Calculated properties

LiBaB9O15 (No. 167)
functional: MS2
lattice parameter along the a axis: 11.035 Å
cell length c: 16.985 Å
measured: a = 10.982, c = 17.067 Å (diffraction)

Cr3B4 (No. 71)
functional: RPBE
lattice parameter along the a axis: 2.954 Å
unit cell dimension b: 2.939 Å
cell length c: 13.088 Å
measured: a = 2.949, b = 2.992 Å (powder, X-ray diffraction, on the paper's own axes)

SrCd2Sb2 (P-3m1)
functional: revPBE
lattice parameter along the a axis: 4.839 Å
cell length c: 7.993 Å
measured: a = 4.709, c = 7.822 Å (diffraction)

AuGa2 (Fm-3m)
functional: vdW-DF3-opt2
lattice parameter along the a axis: 6.174 Å
measured: a = 6.08 Å (fluorite, 298 K)

AlB2-type HoB2
functional: BLYP
lattice parameter along the a axis: 3.304 Å
cell length c: 3.891 Å
measured: a = 3.281, c = 3.813 Å (AlB2 type, polycrystal, X-ray diffraction)

GdCd4O(BO3)3 (No. 8)
functional: r2SCAN+D4
lattice parameter along the a axis: 7.913 Å
unit cell dimension b: 15.659 Å
cell length c: 3.518 Å
lattice angle β: 100.04 °

IrSi3 (No. 186)
functional: HSE06+D3
lattice parameter along the a axis: 4.674 Å
cell length c: 6.168 Å
measured: a = 4.35, c = 6.63 Å (hexagonal)

lacunar spinel GaNb4S8
functional: revPBE
lattice parameter along the a axis: 10.142 Å
measured: a = 9.987 Å (50 K, diffraction)

Cs2CrO4 (No. 62)
functional: vdW-DF-cx
lattice parameter along the a axis: 8.416 Å
unit cell dimension b: 6.246 Å
cell length c: 11.128 Å
measured: a = 8.363, b = 6.226, c = 11.135 Å (diffraction, on the paper's own axes)

rock-salt EuS (Fm-3m)
functional: r2SCANh
lattice parameter along the a axis: 5.933 Å
measured: a = 5.968 Å (fcc, 298 K)

SmAlO3 perovskite
functional: optB88-vdW
lattice parameter along the a axis: 5.327 Å
unit cell dimension b: 7.514 Å
cell length c: 5.311 Å
measured: a = 5.29, b = 7.474, c = 5.291 Å (diffraction, on the paper's own axes)

Cs5P5Se12 (No. 81)
functional: vdW-DF2
lattice parameter along the a axis: 14.437 Å
cell length c: 7.790 Å
measured: a = 13.968, c = 7.546 Å (292 K, diffraction)

LiInS2 (No. 33)
functional: HSE06+D3
lattice parameter along the a axis: 6.813 Å
unit cell dimension b: 7.919 Å
cell length c: 6.410 Å
measured: a = 6.874, b = 8.033, c = 6.462 Å (orthorhombic wurtzite-type (beta-NaFeO2 type), Pna21 setting, X-ray diffraction, on the paper's own axes)

EuCd2P2 (P-3m1)
functional: rVV10
lattice parameter along the a axis: 4.384 Å
cell length c: 7.094 Å
measured: a = 4.325, c = 7.177 Å (trigonal CaAl2Si2-type, 298 K, XRD)

PtHg2 (P4/mmm)
functional: vdW-DF-cx
lattice parameter along the a axis: 4.733 Å
cell length c: 2.944 Å
measured: a = 4.68, c = 2.91 Å

CaZn2 (Imma)
functional: revPBE
lattice parameter along the a axis: 4.636 Å
unit cell dimension b: 7.455 Å
cell length c: 7.681 Å
measured: a = 4.591, b = 7.337, c = 7.667 Å (on the paper's own axes)